| Formula | Space group | System | observed | Functional | Remark | Work function [eV] |
|---|---|---|---|---|---|---|
| (010) Ir3Co4 surface | #2 | d_slab = 10.4 Å | - | r²SCAN | doubtful | 4.9 |
| (100) Ir3Co surface | #44 | d_slab = 6.7 Å | - | GGA-PBEsol | - | 4.9 |
| Ti2Nb | - | thin film exposing the (001) face, ca. 13 Å thick | - | LDA | - | 3.6 |
| (10-11) ScCo6Ge4Si2 surface | #191 | d_slab = 7.4 Å | - | vdW-DF3-opt2 | - | 5.1 |
| MoAl | Fd-3m | (110) surface, 8.7 Å film | - | v2-sregTM | - | 4.7 |
| Mg6Ir2Rh | - | thin film exposing the (0001) face, thickness t ≈ 8 Å (ordered-cell indices) | - | optB88-vdW | - | 3.4 |
| (110) VNi5 surface | #12 | d_slab = 9.4 Å | - | r²SCAN | - | 4.8 |
| PdSe2 | Pa-3 | (010) surface, 15.0 Å film | PdSe2 (puckered pentagonal layered, Pbca): work function 4.88 eV (film, 20 layers, Kelvin probe force microscopy) | optB88-vdW | - | 5.0 |
| (100) Fe7Ni3 surface | #12 | d_slab = 12.6 Å | - | GGA-PBEsol | - | 4.4 |
| TiCoNi4Al4 | Cm | (010) surface, 4.1 Å film | - | GGA-PBEsol | - | 4.8 |
| (11-20) La2Pt3NiIn2 surface | #156 | d_slab = 11.4 Å | - | HSE | - | 3.4 |
| TiMo2Al | F-43m | (110) surface, 4.4 Å film | - | HSE | - | 4.5 |
| (101) Ca3Y surface | #129 | d_slab = 11.1 Å | - | HSE | - | 2.7 |
| (10-11) Ag3Cu2 surface | #166 | d_slab = 12.0 Å | - | r²SCAN | - | 4.2 |
| (100) Hf2CoSn surface | #11 | d_slab = 5.4 Å | - | optB88-vdW | - | 4.1 |
| (100) Pd4AgSn surface | #12 | d_slab = 16.8 Å | - | GGA-PBEsol | - | 4.6 |
| (010) Mg5Sn2 surface | #72 | d_slab = 14.1 Å | - | BLYP | - | 3.3 |
| NpSb2 | Cmce | (110) surface, 4.3 Å film | - | PBEsol+SOC | - | 4.0 |
| (100) Pd8AuZn2 surface | #12 | d_slab = 13.1 Å | - | GGA-PBEsol | - | 4.8 |
| (010) Zr2Ti3Si4 surface | #14 | d_slab = 6.8 Å | - | TM | - | 3.3 |
| Hf2CuGe2 | C2/m | (100) surface, 8.9 Å film | - | r²SCAN | - | 4.1 |
| (100) In3GaAs2Sb2 surface | #12 | d_slab = 20.1 Å | - | GGA-PBEsol | - | 4.2 |
| (11-20) CaLaPt4In2 surface | #187 | d_slab = 6.9 Å | - | HSE | - | 3.6 |
| (110) Sc2NiIn surface | #123 | d_slab = 11.2 Å | - | LDA | - | 3.9 |
| Ti2NbC | - | thin film exposing the (100) face, roughly 10 angstroms thick, using the ordered phase's crystallographic axes, outermost titanium atoms replaced by aluminum | - | HSE12s | - | 4.4 |
| (100) Pt10GeSi4 surface | #12 | d_slab = 10.2 Å | - | HSE | - | 5.4 |
| (101) Y6In3O2 surface | #139 | d_slab = 13.7 Å | - | r²SCAN | - | 2.6 |
| (110) neptunium monotelluride surface | #221 | d_slab = 10.4 Å | - | r²SCAN | - | 3.0 |
| (10-11) Li2CaAg2As2 surface | #166 | d_slab = 3.7 Å | - | GGA-PBEsol | - | 3.6 |
| (110) rock-salt neodymium nitride surface | - | d_slab = 3.5 Å | - | PBEsol+SOC | - | 1.7 |
| (11-20) NiCu2Al surface | #160 | d_slab = 6.5 Å | - | HSE | - | 4.4 |
| Y4Ir2Pd | R-3m | (10-11) surface, 8.2 Å film | - | r²SCAN | - | 2.7 |